First-principles data

Nb₂Al₃Pt₃ (Pmmn, no. 59) was studied in r²SCAN+D3(BJ), where its DOS near EF (about ±0.4 eV) equals 0.599 states/eV per atom. Si substituting for Al in Cr2AlC (R-3m) (1 in 7) was studied in HISS (remark: doubtful: the result may owe much to the strain of another method's geometry), where its DOS near EF (about ±0.4 eV) equals 0.233 states/eV per atom, its spin polarization around the Fermi energy equals -1.25 %, its net magnetic moment of the simulation cell (spin only) equals 31.24 Bohr magnetons and its highest spin moment of any atom equals 2.404 Bohr magnetons. Within r²SCAN+rVV10, a neutral Nb monovacancy (VNb) in Nb₂PtGa₃ (P6₃/mmc, no. 194) (36-site supercell) is found to have a DOS near EF (about ±0.4 eV) of 0.403 states/eV per atom. N-site F (FN) (site 2 of 2) in Zr₄AuN₃ (P6₃/mmc, no. 194) (site fraction 1/18) was studied in r2SCAN, where its DOS near EF (about ±0.4 eV) equals 0.397 states/eV per atom. Na substituting for Ta in A15 Ta3Au (Pm-3n) (1 in 24) was studied in PBEsol, where its DOS near EF (about ±0.4 eV) equals 0.978 states/eV per atom. Within PBEsol, Ti-site Mo (MoTi) in Ti₂AlC MAX phase (P6₃/mmc, no. 194) (site fraction 1/16) is found to have a DOS near EF (about ±0.4 eV) of 0.402 states/eV per atom. D019 Fe₃Ga (P6₃/mmc, no. 194) was studied in AM05+SOC, where its DOS near EF (about ±0.4 eV) equals 0.806 states/eV per atom, its highest spin moment of any atom equals 2.257 Bohr magnetons and its maximum absolute site-resolved orbital moment m_orb equals 0.058 Bohr magnetons. In experiments on Fe3Ga (Fm-3m), the ordered moment is 2.5 μB (for Fe). Within LDA, O-site Cl (ClO) in Y₄O (Pm-3m, no. 221) (site fraction 1/8) is found to have a DOS near EF (about ±0.4 eV) of 1.193 states/eV per atom. Within r2SCAN, RuRh4Al5 (P4/mmm) is found to have a DOS near EF (about ±0.4 eV) of 0.248 states/eV per atom. Within rVV10, S-site P (PS) (site 6 of 6) in TaSn₄S₆Se₄ (P3m1, no. 156) (site fraction 1/18) is found to have a DOS near EF (about ±0.4 eV) of 0.339 states/eV per atom. Within r2SCAN, a neutral Nb monovacancy (VNb) (site 4 of 4) in HfTaNb₆ (Amm2, no. 38) (32-site supercell) is found to have a DOS near EF (about ±0.4 eV) of 1.276 states/eV per atom. Au substituting for Pd (site 2 of 2) in D022 TaPd3 (I4/mmm) (1 in 27) was studied in HSEsol, where its DOS near EF (about ±0.4 eV) equals 0.269 states/eV per atom.